Computed values

BaTaO3 (space group Pm-3m) by GGA-PBEsol => density 8.934 g/cm³, mean distance to the nearest neighbour 2.211 Å, lattice constant a 4.083 Å, mean distance from the Ta site to its 6 nearest neighbours 2.042 Å
Cd3ZnS4 (space group Amm2, #38), Imm2 order by GGA-PBE => density 4.492 g/cm³, mean distance to the nearest neighbour 2.464 Å, lattice constant a 4.097 Å, lattice constant b 8.221 Å, lattice constant c 11.65 Å
Au3Zn3Ga2 (space group Amm2) by GGA-PBEsol => density 12.08 g/cm³, mean distance to the nearest neighbour 2.638 Å, lattice constant a 4.916 Å, lattice constant b 5.727 Å, lattice constant c 9.047 Å, mean distance from the Au site to its 12 nearest neighbours 2.839 Å
ZrSiO4 (space group Imm2, #44) by GGA-PBEsol => density 2.121 g/cm³, mean distance to the nearest neighbour 1.706 Å, lattice constant a 5.872 Å, lattice constant b 9.999 Å, lattice constant c 9.779 Å, mean distance from the Zr site to its 4 nearest neighbours 1.947 Å; vs observed: ZrSiO4 (zircon, I41/amd): density 4.7 g/cm³ (mineral)
Sn2SrO3 (space group P21/m, #11) by GGA-PBEsol => density 6.047 g/cm³, mean distance to the nearest neighbour 2.145 Å, lattice constant a 5.702 Å, lattice constant b 4.334 Å, lattice constant c 8.550 Å, β of the conventional cell 104.2 °
Sn3BaO6 (space group R3m, #160) by GGA-PBEsol => density 6.900 g/cm³, mean distance to the nearest neighbour 2.174 Å, lattice constant a 12.37 Å, lattice constant c 3.211 Å, mean distance from the Sn site to its 6 nearest neighbours 2.236 Å
PbBeAs2 (space group R3m, #160) by GGA-PBEsol => density 6.571 g/cm³, mean distance to the nearest neighbour 2.396 Å, lattice constant a 4.002 Å, lattice constant c 20.00 Å, mean distance from the Pb site to its 4 nearest neighbours 2.688 Å
half-Heusler SnAuMg (space group F-43m, #216) by GGA-PBE => density 8.184 g/cm³, mean distance to the nearest neighbour 2.819 Å, lattice constant a 6.510 Å, mean distance from the Au site to its 8 nearest neighbours 2.819 Å; vs observed: a = 6.41 Å (filled zinc blende type)
CrTeMoO9 (space group Amm2) by GGA-PBE => density 4.204 g/cm³, mean distance to the nearest neighbour 1.777 Å, lattice constant a 3.656 Å, lattice constant b 5.495 Å, lattice constant c 16.50 Å, mean distance from the Cr site to its 6 nearest neighbours 1.874 Å
ZnSn7S8 (space group Cm, #8) by rev-vdW-DF2 => density 4.915 g/cm³, mean distance to the nearest neighbour 2.561 Å, lattice constant a 5.842 Å, lattice constant b 5.716 Å, lattice constant c 23.38 Å, β of the conventional cell 93.86 °
corundum-type In2O3 (space group R-3c) by GGA-PBE => density 6.945 g/cm³, mean distance to the nearest neighbour 2.158 Å, lattice constant a 5.581 Å, lattice constant c 14.77 Å, mean distance from the In site to its 6 nearest neighbours 2.224 Å; vs observed: density 7.311 g/cm³ (hexagonal), a = 5.49, c = 14.52 Å (corundum type)
TiTl2F6 (space group P-3m1, #164) by r²SCAN => density 6.570 g/cm³, mean distance to the nearest neighbour 2.107 Å, lattice constant a 5.917 Å, lattice constant c 4.756 Å, mean distance from the Tl site to its 12 nearest neighbours 3.006 Å; vs observed: a = 5.961, c = 4.856 Å (powder X-ray diffraction)
Zr2Pb2Se3Te3 (space group Amm2, #38) by GGA-PBEsol => density 6.383 g/cm³, mean distance to the nearest neighbour 2.771 Å, lattice constant a 6.412 Å, lattice constant b 7.394 Å, lattice constant c 13.35 Å, mean distance from the Pb site to its 12 nearest neighbours 3.758 Å
ZnMgO2 (space group P3m1, #156), P3m1 order with 33% unlike pairs by GGA-PBEsol => density 4.259 g/cm³, mean distance to the nearest neighbour 1.973 Å, lattice constant a 3.265 Å, lattice constant c 15.42 Å
Sb2AlAs3 (space group P3m1, #156) by GGA-PBEsol (remark: doubtful) => density 4.698 g/cm³, lattice constant c 12.96 Å, mean distance from the Sb site to its 4 nearest neighbours 2.874 Å
Ge3As4 (space group P63/m, #176) by GGA-PBEsol => density 4.669 g/cm³, mean distance to the nearest neighbour 2.471 Å, lattice constant a 10.27 Å, lattice constant c 4.029 Å, mean distance from the As site to its 3 nearest neighbours 2.486 Å
HfTi2MoO8 (space group Cmmm) by GGA-PBEsol => density 6.236 g/cm³, mean distance to the nearest neighbour 1.979 Å, lattice constant a 6.599 Å, lattice constant b 6.649 Å, lattice constant c 6.047 Å, mean distance from the Mo site to its 6 nearest neighbours 1.992 Å
ZrBaS3 (space group P63/mmc, #194) by GGA-PBE => density 4.171 g/cm³, mean distance to the nearest neighbour 2.742 Å, lattice constant a 6.910 Å, lattice constant c 6.254 Å, mean distance from the S site to its 2 nearest neighbours 2.564 Å
Ga2Al4NAs5 (space group P3m1) by GGA-PBEsol => density 4.271 g/cm³, mean distance to the nearest neighbour 2.307 Å, lattice constant a 3.874 Å, lattice constant c 19.02 Å, mean distance from the N site to its 4 nearest neighbours 2.170 Å
Ge2Sc2Te5 (space group P-3m1, #164) by rev-vdW-DF2 => density 5.646 g/cm³, mean distance to the nearest neighbour 2.917 Å, lattice constant a 4.170 Å, lattice constant c 17.05 Å, mean distance from the Sc site to its 6 nearest neighbours 2.953 Å
NbZrPb2O6 (space group R3m, #160) by GGA-PBE => density 8.097 g/cm³, mean distance to the nearest neighbour 2.146 Å, lattice constant a 5.836 Å, lattice constant c 14.49 Å, shortest distance from Pb to another atom 2.582 Å
Sr3BaF8 (space group Pm-3m, #221) by GGA-PBE => density 4.320 g/cm³, mean distance to the nearest neighbour 2.567 Å, lattice constant a 5.965 Å, mean distance from the Ba site to its 8 nearest neighbours 2.657 Å
HgMg5Se2Te4 (space group P3m1, #156) by GGA-PBE => density 4.257 g/cm³, mean distance to the nearest neighbour 2.711 Å, lattice constant a 4.512 Å, lattice constant c 21.91 Å, mean distance from the Mg site to its 4 nearest neighbours 2.743 Å
Ge7S3Se4 (space group R3m), R3m order with 14% unlike pairs by GGA-PBEsol => density 5.249 g/cm³, mean distance to the nearest neighbour 2.614 Å, lattice constant a 3.852 Å, lattice constant c 67.99 Å